DFT results

| formula | symmetry | system | theory | remark | volume [Å³ per atom] | expt. |
|---|---|---|---|---|---|---|
| NbHf5C6 | P-3m1 | - | r²SCAN+SOC | - | 12 | - |
| ZrS2 (zirconium(IV) sulfide) | R-3m, no. 166 | at 2 GPa | r²SCAN+D3(BJ) | - | 22 | - |
| Ga4AlSb5 | Imm2 | - | DFT (PBEsol) | - | 29 | - |
| Ca2MgAsSb | Cmc21, no. 36 | - | r2SCAN meta-GGA | - | 28 | - |
| GeBr4 | I-42m | - | PET-OMat-S+D3(BJ) (machine-learned potential) | - | 35 | GeBr4 (P21/c): volume 34.68 Å³/atom (93 K, diffraction) |
| In2GaN3 | P3m1 | - | r2SCAN meta-GGA | - | 14 | - |
| Ru3NbN4 | Pm-3m, no. 221 | - | DFT-LDA | doubtful | 10 | - |
| CoCu | Pm-3m | - | r²SCAN+rVV10 | - | 11 | - |